Calculated properties

PBE+D3(BJ) gives Ti₂CO₂ (I-4m2, tetragonal) (on the lattice of Ge2CO2) (remark: doubtful) a ⟨ε∞⟩ of 8.054 and an orientationally averaged refractive index in the long-wavelength limit of 2.838. DFT (PBE) gives zinc-blende CdSe (F-43m) (on the lattice of CdS) (remark: doubtful) a ⟨ε∞⟩ of 7.747. Experimentally, unstrained CdSe (P63mc) has an electronic permittivity of 6.1. DFT (PBEsol) predicts that rock salt NaBr (Fm-3m, cubic) has a ⟨ε∞⟩ of 2.933, an orientationally averaged refractive index in the long-wavelength limit of 1.713 and an optical birefringence (extraordinary minus ordinary) of 0.000. In experiments on it, the electronic permittivity is 2.59 and the refractive index is 1.641 (NaCl type, at 589 nm, 291 K). DFT (r2SCAN) predicts that AlScN₂ (C2/m, monoclinic) has a ⟨ε∞⟩ of 7.088. DFT (PBE) gives Cu2BrI (Pmc21) (remark: doubtful) a ⟨ε∞⟩ of 6.139. DFT (PBEsol) predicts that ZnCdMgSe₃ (P3m1, trigonal) (remark: doubtful) has a ⟨ε∞⟩ of 6.654 and an orientationally averaged refractive index in the long-wavelength limit of 2.580. DFT (r2SCAN) predicts that HfSe₂ (P2₁/c, monoclinic) (remark: doubtful) has a ⟨ε∞⟩ of 11.50 and an orientationally averaged refractive index in the long-wavelength limit of 3.391. Experiment gives HfSe2 (P-3m1) an electronic permittivity of 8.05 (in the basal plane, infrared reflectivity) and a refractive index of 2.84. DFT (PBEsol) gives SnSe₂ (I-42d, tetragonal) (on the lattice of SnS2) (remark: doubtful) a ⟨ε∞⟩ of 9.784 and an orientationally averaged refractive index in the long-wavelength limit of 3.128. Experiment gives unstrained SnSe2 (P-3m1) an electronic permittivity of 9.4 (along c, infrared reflectivity) and a refractive index of 3.26 (at 589 nm, middle principal value). DFT (r2SCAN) predicts that marcasite-type OsP₂ (Pnnm, orthorhombic) (+0.8% uniaxial strain along [010]) (remark: doubtful) has a ⟨ε∞⟩ of 16.15 and an orientationally averaged refractive index in the long-wavelength limit of 4.019. DFT-LDA predicts that AuYO₂ (P6₃/mmc, hexagonal) (+3% biaxial strain in the (0001) plane) has a ⟨ε∞⟩ of 5.351, an orientationally averaged refractive index in the long-wavelength limit of 2.313 and an optical birefringence (extraordinary minus ordinary) of -0.059. PBE+D3(BJ) predicts that GaInS₂ (R3m, rhombohedral) (remark: doubtful) has a ⟨ε∞⟩ of 6.996 and an orientationally averaged refractive index in the long-wavelength limit of 2.645. DFT (PBEsol) predicts that SnSi₄C₅ (Imm2, orthorhombic) (+1% biaxial strain in the (001) plane, other dimensions held) (remark: doubtful) has a ⟨ε∞⟩ of 7.809 and an orientationally averaged refractive index in the long-wavelength limit of 2.794. DFT (PBE) gives MgZn3O4 (P3m1) (+1% biaxial strain in the (0001) plane) (remark: doubtful) a ⟨ε∞⟩ of 4.457. DFT (PBE) predicts that Ag₃I₂Br (P-6m2, hexagonal) (remark: doubtful) has a ⟨ε∞⟩ of 6.984. DFT (PBEsol) predicts that BaTe₃ (P-42₁m, tetragonal) (remark: doubtful) has a ⟨ε∞⟩ of 18.98 and an orientationally averaged refractive index in the long-wavelength limit of 4.357. DFT (PBE) predicts that tetragonal GeO₂ (+3% biaxial strain in the (001) plane) (remark: doubtful) has a ⟨ε∞⟩ of 4.678 and an orientationally averaged refractive index in the long-wavelength limit of 2.163. When unstrained GeO2 (P42/mnm) is measured, the electronic permittivity is 4.4 (along c). When unstrained GeO2 (tetragonal, rutile, P42/mnm) is measured, the refractive index is 2.05.